DFT results

[PBEsol] CoFe3B4 (Pm, monoclinic), uniaxial strain ε = -1% along [001]: net magnetization = 0.40 Bohr magnetons per atom
[r2SCAN] IrV2RuO6 (R3): net magnetization = 0.30 Bohr magnetons per atom
[PBE] Fe3RuSc2 (P63/mmc, hexagonal): net magnetization = 0.72 Bohr magnetons per atom
[r2SCAN] BaSrMn2O6 (P-6m2) (remark: not the ground state): net magnetization = 0.60 Bohr magnetons per atom
[revPBE] NiCoO2 (R-3m), on the lattice of PtCoO2: net magnetization = 0.20 Bohr magnetons per atom
[r2SCAN] RbFe3F10 (I-42m): net magnetization = 0.00 Bohr magnetons per atom
[PW91] NiMnCl4 (Cmmm, orthorhombic), +0.75% shear, axes [001] and [010]: net magnetization = 0.50 Bohr magnetons per atom
[r2SCAN] Al5Cu3Co (P2/m, monoclinic), at 6 GPa: net magnetization = 0.16 Bohr magnetons per atom
[LDA] SbVSe4 (P-6m2, hexagonal), -1% biaxial strain parallel to (0001): net magnetization = 0.14 Bohr magnetons per atom
[r2SCAN] NiPtCoFe (Pm, monoclinic), uniaxial strain ε = -2.25% along [100]: net magnetization = 1.46 Bohr magnetons per atom [experimental value: unstrained NiPtCoFe (alloy, Fm-3m): saturation moment per atom 1.452 μB (50 K, isothermal magnetization)]
[r2SCAN] Ni8Cr3CdO16 (P-4m2, tetragonal): net magnetization = 0.71 Bohr magnetons per atom
[PBE] CoGe (P-3m1, trigonal): net magnetization = 0.71 Bohr magnetons per atom